formula	space group	case	functional	volume [Å³/atom]	experiment
ordered Ga0.5Al0.5P	R3m, #160	-2.4% biaxial strain parallel to (0001)	GGA-PBEsol	19.6	-
chalcopyrite zinc germanium arsenide	-	+1.5% biaxial strain parallel to (001)	r2SCAN meta-GGA	22.9	unstrained ZnGeAs2 (I-42d): volume 22.40 Å³/atom (diffraction)
ordered HfW0.5Mo1.5N3	P3m1, #156	external pressure of 2 GPa	GGA-PBEsol	10.3	-
ordered MoS1.5Se0.5	P3m1, #156	-	DFT-LDA	17.7	-
inverse perovskite SnCa3O	-	-	GGA-PBEsol	21.9	volume 22.59 Å³/atom (diffraction)
ordered LiTa0.5Nb0.5O3	R3, #146	R3 atomic arrangement with 40% mixed pairs	MACE-MPA-0 (machine-learned potential)	11.7	-
Pb2HfZrO6	P4/mmm	at 5 GPa	r2SCAN meta-GGA	13.7	-
ordered AlP0.5As0.5	R3m, #160	+1.5% biaxial strain parallel to (11-20)	GGA-PBE	22.7	-